First-principles data

Within HSE06 hybrid DFT, Cd(NH₃)₂Cl₂ (C2/m) is found to have a computed Eg of 5.08 eV.
Within r2SCAN meta-GGA, LiZr2Ta2C3O2 (R-3m) is found to have a computed Eg of 0.00 eV.
GaB₄As₅ (I4̄m2) was studied in HSE06 with spin-orbit coupling, where its computed Eg equals 1.01 eV.
CuTe (C2/m) (without spin polarization) was studied in r2SCAN meta-GGA, where its E_form equals -0.08 eV/atom. When CuTe (Pmmn) is measured, the formation enthalpy is -23.19 kJ/mol (powder, 298 K, high-speed emf).
Within r2SCAN meta-GGA, the (100) surface plane of Nb₄SiS₄ (I4/mcm) is found to have a surface energy σ of 0.01 J m-2.
The (221) surface plane of OsTeS (P2₁3) was studied in r2SCAN+rVV10 (remark: may be polar), where its surface energy σ equals 1.60 J m-2.
B₅C₃N₄ (R3̄m) was studied in HSE06 hybrid DFT, where its computed direct gap Eg^dir equals 2.18 eV.
Bi3NbO7 (C2221) was studied in HSE06 hybrid DFT, where its computed direct gap Eg^dir equals 3.16 eV and its computed band gap in the presence of spin-orbit coupling equals 2.84 eV.
Within HSE06 hybrid DFT, VSb₂I₂ (R3̄m) is found to have a computed direct gap Eg^dir of 1.91 eV.
Within r2SCAN meta-GGA, HfNbO₄ (I4̄m2) is found to have a cell volume per atom of 13.8 Å³ per atom.
Within r2SCAN meta-GGA, LiAg₂Mg₄In₂AlS₁₀ (C2) is found to have a net magnetization of 0.00 μB per atom.
GdAg24AlRh6F48 (P-1) was studied in r2SCANh, where its computed Eg equals 2.31 eV.
ZnTiN₂ (Pmc2₁) was studied in r2SCAN+rVV10, where its E_form equals -1.06 eV/atom.
Within a learned potential, harmonic, on a structure that the potential relaxed and DFT didn't, LiMg2Al2PTe4 (P21) is found to have a lowest Γ-point optical phonon frequency from a machine-learned potential (negative if imaginary) of 45 cm^-1, a highest Γ-point phonon frequency without LO-TO splitting (machine-learning potential) of 436 cm^-1, a lowest cell-doubling zone-boundary phonon frequency (MLIP, imaginary modes shown as negative) of 30 cm^-1, a MLIP minimum phonon frequency ω_min (negative if imaginary, otherwise 0) of 0 cm^-1, a highest phonon frequency from a machine-learned interatomic potential of 452 cm^-1 and a ⟨ωph⟩ (ML potential) of 205 cm^-1.
Within r2SCAN meta-GGA, the (101) surface plane of Sc₂Mo₃O₁₂ (P4̄2₁m) is found to have a surface energy σ of 0.43 J m-2.
Within r2SCAN meta-GGA, Li₂ZrO₃ (Cmmm) is found to have a mass density of 3.94 g cm⁻³, an E_hull (compound itself excluded from the hull) of -19 meV per atom and an atomisation energy per atom of 5.85 eV/atom. In experiments on Li2ZrO3 (C2/c), the density is 4150 kg/m³ (298 K, theoretical density).
Within r2SCAN+rVV10, Mg30HgZnSe31 (P4mm) is found to have a cell volume per atom of 20.5 Å³ per atom.
LiCaZnSiC₆ (Cm) was studied in r2SCAN meta-GGA, where its net magnetization equals 0.00 μB per atom.
Within r2SCAN+rVV10, Cs₃Ga₂BTe₂S₄ (C2/c) is found to have a modulus of rigidity of 6 GPa and an E of 17 GPa.
Within r2SCAN meta-GGA, RbSc₂B₂O₂ (P3̄m1) is found to have a modulus of rigidity of 78 GPa and an E of 195 GPa.
Sr₄Co₃IrO₁₂ (Im3̄m) was studied in r2SCAN meta-GGA, where its largest atomic magnetic moment equals 2.60 μ_B, its net magnetization equals 0.62 T, its absolute spin polarisation at the Fermi level equals 38 % and its magnetic energy difference ΔE = E_other − EFM (lowest-energy other order) equals 23 meV per magnetic atom.
Within r2SCAN meta-GGA, Cu₃Sb (P6₃/mmc) is found to have an E_form of 0.09 eV/atom. Experiment gives Cu3Sb (phase not stated) a formation enthalpy of -0.0271 eV/atom (298 K).
Within a search for hops corrected in HSE06 (with a learned potential, which alone relaxed some or all structures), Bi₂Mg₄O₉ (P3̄c1) (ion: Cu, by: interstitial, directions: 1) is found to have a HSE06 diffusion barrier for interstitial copper along the most favourable path of 1.03 eV.
Within r2SCAN, harmonic, BaGeAs₂ (I4̄2d) is found to have a r2SCAN frequency of the lowest optical mode at Γ (negative values denote imaginary frequencies) of 61 cm^-1, a highest Γ-point phonon frequency without LO-TO splitting (r2SCAN) of 263 cm^-1, a lowest r2SCAN vibrational frequency among modes that double the unit cell (negative for an imaginary mode) of -10 cm^-1, a largest imaginary phonon frequency (r2SCAN, given as negative, 0 if none) of -10 cm^-1 and an ω_max (r2SCAN) of 281 cm^-1.